NaH3SSe(20-1) (C2/m) by r2SCAN+rVV10 → surface energy 0.2 J/m^2
Sc2SrO2 (P4/mmm) by DFT-r2SCAN (remark: the magnetic order is undecided) → magnetic moment 0.0 μB per atom
LiLa2Cr3O12C2 (P-1) by DFT-r2SCAN → shear modulus 36 GPa, Young modulus 93 GPa
CoN2 (Pa-3) by DFT-PBEsol → magnetic moment 0.0 μB per atom
Cs4CI3 (R-3m) by DFT-HSE06 → ω of the strongest Raman line (ω > 50 cm⁻¹, HSE06) 132 1/cm, HSE06 Raman efficiency of the most intense line above 50 cm⁻¹ 81.7 10⁻⁹ per cm and steradian, HSE06 Raman efficiency summed over all non-longitudinal modes above 50 cm⁻¹ 171.7 10⁻⁹ per cm and steradian, area of the dominant Raman line normalised to that of the whole spectrum, from the HSE06 hybrid functional 48 %, ω_max(Γ) in HSE06 without LO-TO splitting 1887 1/cm
Al3CoMn2 (C2/m) by DFT-r2SCAN → magnetic moment 0.0 μB per atom
InScN (P3m1) by DFT-r2SCAN → cell volume per atom 17 Å³/atom
BiNi2 (Pmma) by r2SCAN+rVV10 (remark: the magnetic order is undecided) → magnetic moment 0.5 μB per atom
Co3Sb4 (C2/m) by r2SCAN+rVV10 → ΔHf 0.0 eV atom⁻¹
Be2CaAs2 (P-3m1) by DFT-HSE06 → computed smallest direct gap 2.10 eV
Cu5O10P2 (P-1) by DFT-HSE06 → cell volume per atom 12 Å³/atom [measured: volume 11.35 Å³/atom (diffraction)]
Al4GaCuO8 (F-43m) by DFT-r2SCAN → computed band-gap energy 0.2 eV
NbHf2Co2N5 (P63/mmc) by DFT-r2SCAN → ΔHf -1.0 eV atom⁻¹
Ca4HfAs4 (P21/c) by DFT-r2SCAN → computed band-gap energy 0.9 eV
Pd12La2Si7 (P-3) by DFT-r2SCAN → ΔHf -0.8 eV atom⁻¹
WRuCu2O6 (I4/mmm) by DFT-r2SCAN → cell volume per atom 12 Å³/atom